Simulation summary

| Formula | Symmetry | Case | experiment | Functional | Remark | Calculated band gap [eV] |
|---|---|---|---|---|---|---|
| LiNbO2 | P63/mmc | +3% uniaxial strain along [11-20] | - | DFT-LDA | - | 1.4 |
| InCuS2 | R3m | - | InCuS2 (chalcopyrite): band gap = 1.5 eV (direct, rounded value) | sX-LDA | - | 0.0 |
| ordered Bi2Te1.5S1.5 | Pmn21 | shear strain of +2.25% between the [010] and [100] directions | unstrained Bi2Te1.5S1.5 (alloy, R-3m): band gap = 0.2 eV (ARPES at 10-80 K) | TASK | - | 1.4 |
| Fe2CrI6 | C2/m | - | - | HSE06 hybrid DFT | doubtful | 1.2 |
| Sn6Cu3Ni2Co | R-3 | - | - | HSE06 hybrid DFT | - | 0.0 |
| CaPb2I6 | C2/m | - | - | rVV10 | - | 2.4 |
| BiLaSrS | R3m | - | - | DFT (PBEsol) | - | 0.0 |
| rock-salt CdS | Fm-3m | uniaxial strain ∥ [111]: +1% | unstrained CdS (P63mc): band gap = 2.5 eV (298 K) | PBE0 | - | 1.5 |
| VZnN2 | R-3m | - | - | DFT (PBEsol) | - | 0.0 |
| Nb3CON | Imm2 | - | - | HISS | - | 0.0 |
| SiO2 | Cc | - | SiO2 (amorphous): band gap = 8.8 eV (photoconductivity threshold taken as the gap) | HSE06@PBE | - | 7.4 |
| ordered Ba0.25Ca0.75Pb2 | R32 | - | - | r²SCAN+rVV10+SOC | - | 0.0 |
| ZrInTe | P4/nmm | - | - | AM05 | - | 0.0 |
| Rb4TeSe | P4/mmm | - | - | DD-PBE0 | - | 3.7 |
| MgNiO2 | Pmmm | -1.5% uniaxial strain along [001] | - | mBJ | - | 4.6 |
| 312 MAX phase Ti3C2Ge | - | biaxial ε_∥ = -1.6%, (0001) plane | unstrained Ti3C2Ge (MAX phase, P63/mmc): band gap = 0 eV (a metal, no gap) | HSE06 hybrid DFT | - | 0.0 |
| ordered Mg0.5Hg0.5Te | Pmn21 | pressurized to 4 GPa | - | r²SCAN+SOC | - | 1.1 |
| GaInPAs | R3m | biaxial ε_∥ = -1.5%, (0001) plane | - | TPSS | - | 0.2 |
| CuSi | Immm | pressurized to 10 GPa | - | HSE06 hybrid DFT | - | 0.0 |
| ordered In0.5Ga0.5P | Pmc21 | - | In0.5Ga0.5P (phase not stated): band gap = 1.86 eV (lattice-matched to GaAs; varies with ordering) | HSE06 hybrid DFT | - | 1.8 |
| ordered W0.5Mo0.5Si | Imm2 | at the lattice parameters of WTiSi2 | - | DFT (PBEsol) | - | 0.0 |
| Al2Li | Fm-3m | - | - | HSE06 hybrid DFT | - | 0.0 |
| Au2SiTe3 | Cmc21 | - | - | DD-RSH-CAM | - | 1.8 |
| RhZrP | F-43m | - | - | evGW0@r²SCAN | - | 2.0 |